Crystal	Symmetry	System	Theory	Remark	Result	observed
monoclinic HfTaGe₂Si₂	C2, No. 5	-	DFT (PBE)	-	density of states within about 0.2 eV of the Fermi energy 0.284 states/eV per atom	-
Hf3Zr2N5	I4/mmm	-	DFT (r2SCAN)	-	density of states within about 0.2 eV of the Fermi energy 0.300 states/eV per atom	-
monoclinic ordered HfSi₀.₅Ge₀.₅	C2/m, No. 12	-	DFT (r2SCAN)	-	density of states within about 0.2 eV of the Fermi energy 0.371 states/eV per atom; ⟨vF⟩ 5.579 10⁵ m/s	-
orthorhombic CuAuSn₈	C222, No. 21	-	DFT (PBE)	doubtful	density of states within about 0.2 eV of the Fermi energy 0.457 states/eV per atom	-
monoclinic Ta₅TiN₃	Cm, No. 8	-	DFT (PBE)	-	density of states within about 0.2 eV of the Fermi energy 0.319 states/eV per atom	-
hexagonal ordered MnSe₀.₅Te₀.₅	P6̄m2, No. 187	(0001)-plane biaxial strain: +0.8%	DFT (PBE)	doubtful	density of states within about 0.2 eV of the Fermi energy 0.079 states/eV per atom	-
cubic Si₇C	P4̄3m, No. 215	in the Ge₇C lattice	DFT (PBE)	-	density of states within about 0.2 eV of the Fermi energy 0.055 states/eV per atom	-
AlB2-type chromium diboride	-	pressure: 16 GPa	RPBE	-	density of states within about 0.2 eV of the Fermi energy 0.672 states/eV per atom; ⟨vF⟩ 3.176 10⁵ m/s; spin polarisation of the electronic states near the Fermi level 44.15 %; maximum local spin moment 1.315 μ_B	CrB2 (hexagonal C32 (AlB2-type), P6/mmm) at ambient pressure: ordered moment 0.5 μB (single crystal, for Cr, neutron scattering)
W4Mo	C2/m	-	DFT (PBEsol)	-	density of states within about 0.2 eV of the Fermi energy 0.496 states/eV per atom	-
orthorhombic ZrHf₃Si₂Ge₂	Pmm2, No. 25	pressure: 12 GPa	DFT (PBEsol)	-	density of states within about 0.2 eV of the Fermi energy 0.412 states/eV per atom	-
CoAuSi2As2	R3m	-	DFT (PBEsol)	-	density of states within about 0.2 eV of the Fermi energy 0.588 states/eV per atom	-
tetragonal Sc₂V₂CoCu	P4/mmm, No. 123	-	WC	-	density of states within about 0.2 eV of the Fermi energy 0.775 states/eV per atom; spin polarisation of the electronic states near the Fermi level 4.02 %; maximum local spin moment 0.675 μ_B	-
W3Ag	P2/m	+0.5% biaxial strain in the (001) plane	DFT (PBE)	-	density of states within about 0.2 eV of the Fermi energy 0.657 states/eV per atom; E_strained − E_unstrained 0.774 meV atom⁻¹; ⟨σ∥⟩ (tension positive) 1.584 GPa	-
orthorhombic Ti₅NiBSi₂	Amm2, No. 38	(001)-plane biaxial strain: +1%	WC	-	density of states within about 0.2 eV of the Fermi energy 0.949 states/eV per atom; E_strained − E_unstrained 2.618 meV atom⁻¹; ⟨σ∥⟩ (tension positive) 2.979 GPa	-
orthorhombic ordered Ti₀.₅Hf₀.₅Si	Pmm2, No. 25	in the TiTaSi₂ lattice	DFT (PBE)	-	density of states within about 0.2 eV of the Fermi energy 0.543 states/eV per atom; ⟨vF⟩ 4.172 10⁵ m/s	-
Pt3PdGeSi3	Pm	-	revPBE	-	density of states within about 0.2 eV of the Fermi energy 0.263 states/eV per atom	-